Calculated properties

## GaAlO3 (Pna21), Al vacancy, site 4a at 0.19 0.16 0.41
r2SCAN with HSE06 band edges results
zero-phonon line for electron capture in charge state -2: 2.16 eV
relaxation energy for electron capture in charge state -2: 1.42 eV
mean phonon energy of the q → q − 1 electron-capture transition with q = -2: 68 meV
lower limit on the Huang–Rhys factor for electron capture by a center of charge -2: 20.9
classical activation energy for non-radiative electron capture by a centre of charge -2: 0.10 eV

## monoclinic HfO2, sulfur–vacancy complex (SO–VHf)
r²SCAN results
remark: S_O–v_Hf(0) can rearrange into a lower defect; S_O–v_Hf can rearrange into a lower defect
charge-state transition level (0/−2) referenced to the VBM: 2.48 eV

## KCa4(BO3)3 (Ama2), N on O's site, site 8c at 0.03 0.4 0.29
HSE results
charge-state transition level (+1/0) referenced to the VBM: 0.65 eV
charge-state transition level (+1/0) under the CBM: 5.83 eV
charge-state transition level (0/−1) referenced to the VBM: 2.46 eV
charge-state transition level (0/−1) under the CBM: 4.02 eV

## α-CaSiO3 (112) surface (C2/c, #15), terminated by O (out of SiO4), with Ca (out of CaSi), O, half a layer of Ca2Si2O4, O, O, Si (out of CaSi), CaO2, SiO3 (out of SiO4) and Ca2SiO2 beneath, from the bulk band edges
HSE results
VBM depth below vacuum: 8.28 eV

## trigonal Sm2O2(CN2) (P-3m1, #164), antisite nitrogen on the oxygen sublattice (NO)
HSE results
remark: 4f levels left out
charge-state transition level (+3/+2) referenced to the VBM: 0.60 eV
charge-state transition level (+3/+2) under the CBM: 4.45 eV
charge-state transition level (0/−1) referenced to the VBM: 1.47 eV
charge-state transition level (0/−1) under the CBM: 3.58 eV

## B (Pnnm), interstitial B
HSE results
remark: further charges may be stable
charge-state transition level (+3/+1) referenced to the VBM: 0.38 eV
charge-state transition level (+3/+1) under the CBM: 1.84 eV
charge-state transition level (+1/0) referenced to the VBM: 2.17 eV
charge-state transition level (+1/0) under the CBM: 0.04 eV

## baddeleyite (ZrO2), aluminum–vacancy complex (AlZr–VO)
r²SCAN results
lowest energy found at a separation of 3.61 Å relative to the nearest-neighbor pair (charge state +1): 0.98 eV
lowest energy found at a separation of 3.75 Å relative to the nearest-neighbor pair (charge state +1): 0.93 eV
lowest energy found at a separation of 3.96 Å relative to the nearest-neighbor pair (charge state +1): 0.80 eV
lowest energy found at a separation of 4.31 Å relative to the nearest-neighbor pair (charge state +1): 0.76 eV
lowest energy found at a separation of 4.57 Å relative to the nearest-neighbor pair (charge state +1): 0.87 eV
lowest energy found at a separation of 4.81 Å relative to the nearest-neighbor pair (charge state +1): 0.87 eV

## monoclinic Ag2Cr2GeS6 (13-1) surface (C2/m, #12), terminated by 3 S, with Ag2Cr2Ge beneath
r²SCAN results
perpendicular relaxation of the outermost sulfur atoms away from the slab's central plane: -0.22 angstrom

## trigonal BaSr2As2 (P-3m1, #164), cobalt incorporated on the strontium sublattice (CoSr), in the growth that favours it most
r2SCAN+rVV10 with HSE06 band edges results
formation energy at the VBM for charge state +3: 1.79 eV
formation energy at the VBM for charge state +2: 1.70 eV
formation energy at the VBM for charge state +1: 1.60 eV
formation energy at the VBM for charge state 0: 2.20 eV
formation energy at the VBM for charge state -1: 3.53 eV
formation energy at the VBM for charge state -2: 5.95 eV

## triclinic ordered Ge0.1875Si0.8125 (P1, #1)
r2SCAN with HSE06 band edges results
p-type pinning level above the valence band edge: -1.40 eV
n-type pinning energy below the conduction band minimum: -1.15 eV

## rhombohedral Fe3AlGe (0001) surface (R-3m, #166), terminated by 2 Ge, with Fe3Al beneath
r²SCAN results
work function Φ: 5.11 eV

## Ba2Ta6O15(TeO3)2 (C2/m), (20-1) surface, ending in half a plane of O over O, from the bulk band edges
r²SCAN results
VBM depth below vacuum: 7.69 eV

## DyBi2O4I (P4/mmm), I on O's site
r2SCAN with HSE06 band edges results
remark: 4f levels left out
charge-state transition level (+1/0) referenced to the VBM: 2.17 eV
charge-state transition level (+1/0) under the CBM: 0.00 eV

## monoclinic Sr2RhSbO6 (P2_1/c, #14), nickel incorporated on the rhodium sublattice (NiRh)
r2SCAN with HSE06 band edges results
remark: further charges may be stable
no. of unpaired electrons for defect charge -1: 2

## hexagonal LaPdCu (0001) surface (P-6m2, #187), La-terminated, with PdCu beneath and, on the other side, PdCu-terminated, with La beneath
r²SCAN results
averaged surface energy E_surf: 1.22 J/m²
mean direction-averaged surface stress (tensile positive): 0.7 N/m

## tetragonal BaSnF4 (001) surface, Sn-terminated, with 2 F beneath, from the bulk band edges
HSE results
CBM depth below vacuum: 1.87 eV

## α-SnSe (Pnma), (011) surface, ending in Sn over Se, from the bulk band edges
r2SCAN+rVV10 results
CBM depth below vacuum: 3.89 eV
observed: SnSe (orthorhombic (GeS-type, Pnma)): electron affinity = 4.03 eV ((100) face, photoemission plus optical absorption)

## cubic Dy2O3, chlorine incorporated on the oxygen sublattice (ClO)
HSE results
remark: further charges may be stable
0–0 transition energy for hole capture starting from charge state 0: 4.79 eV
Franck–Condon relaxation energy on hole trapping by the 0 charge state: 1.15 eV
mean phonon energy ħω for hole capture at q = 0: 48 meV
lower bound on the HR factor for hole capture at charge 0: 23.7
classical barrier height E_b for nonradiative h⁺ capture at q = 0: 2.89 eV
luminescence band maximum for radiative capture of a hole by the defect with charge 0: 3.65 eV

## orthorhombic BaAl2O4 (010) surface (P2_12_12_1, #19), Ba2O2-terminated, with 2 Al beneath and, on the other side, terminated by 2 Al, with 2 O, pattern: 2 of 2 that end so beneath
r²SCAN results
averaged surface energy E_surf: 1.22 J/m²
filled surface-state level above E_v: 0.88 eV
mean direction-averaged surface stress (tensile positive): -0.1 N/m

## cubic Zr4C3N (110) surface (Pm-3m, #221), terminated by half a layer of Zr2C2, with Zr2CN beneath
r²SCAN results
work function Φ: 3.20 eV

## monoclinic ordered CaSe0.2S0.8 (C2/m, #12), vacancy on the calcium sublattice (VCa), site 2a at 0 0 0, in the growth that favours it most
r2SCAN with HSE06 band edges results
midgap formation energy: 1.07 eV

## monoclinic Ca3YV4O12 (100) surface (Pm, #6), terminated by 2 O, with O, CaYV2, O, 2 O, 2 O and O beneath
r²SCAN results
work function Φ: 3.68 eV

## monoclinic ordered Ga0.25Al0.75N (001) surface (Pm, #6), GaN-terminated, with AlN beneath and, on the other side, AlN-terminated, with AlN and AlN beneath
r²SCAN results
averaged surface energy E_surf: 2.17 J/m²
filled surface-state level above E_v: 0.34 eV
lowest empty surface level below the bottom of the conduction band: 0.87 eV
mean direction-averaged surface stress (tensile positive): -1.7 N/m

## MgZnSe (Mg content 50%) (P6_3mc, #186), random mixed crystal
r2SCAN+rVV10 results
mean nearest-neighbor Mg–Se bond distance: 2.55 angstrom
mean nearest-neighbor Zn–Se bond distance: 2.46 angstrom

## orthorhombic GeAsSe (Pnna, #52), vacancy on the arsenic sublattice (VAs)
r2SCAN+rVV10 with HSE06 band edges results
charge-state transition level (−1/−2) referenced to the VBM: 2.01 eV
charge-state transition level (−1/−2) under the CBM: 0.25 eV
charge-state transition level (−2/−3) referenced to the VBM: 2.11 eV
charge-state transition level (−2/−3) under the CBM: 0.16 eV

## monoclinic BaSc2Si3O10 (P2_1/m, #11), vanadium incorporated on the scandium sublattice
r2SCAN with HSE06 band edges results
remark: further charges may be stable
luminescence band width at 300 K for capture of an electron by the defect with charge +1: 0.75 eV

## orthorhombic Cs5Nb2S4Cl9 (Immm, #71), vacancy on the niobium sublattice (VNb), in the growth that favours it most
r2SCAN+rVV10 with HSE06 band edges results
remark: further charges may be stable
formation energy at the VBM for charge state 0: 2.31 eV
formation energy at the VBM for charge state -1: 3.10 eV
formation energy at the VBM for charge state -2: 4.49 eV
formation energy at the VBM for charge state -3: 6.50 eV

## orthorhombic ordered MgTe0.75S0.25 (110) surface (Pmn2_1, #31), MgS-terminated, with MgTe beneath
r2SCAN+rVV10 results
surface formation energy: 0.51 J/m²

## Rb2ThF6 (P-62m), Th on Rb's site
r2SCAN with HSE06 band edges results
emission linewidth at 300 K for hole capture by the +2 charge state: 0.55 eV

## HfFe4Al8 (I4/mmm), (101) surface, ending in Al over Fe2Al2 and, on the other side, ending in Al over HfFe2Al2
r²SCAN results
averaged surface energy E_surf: 1.95 J/m²
mean direction-averaged surface stress (tensile positive): 1.0 N/m

## monoclinic Ba2SnTe2S2 (10-1) surface (P2_1/m, #11), Ba-terminated, with Te beneath, from the bulk band edges
r2SCAN+rVV10 results
VBM depth below vacuum: 4.26 eV

## β-NaFeO2-type CdGeN2 (100) surface, N-terminated, with CdGe beneath
r²SCAN results
surface formation energy: 1.49 J/m²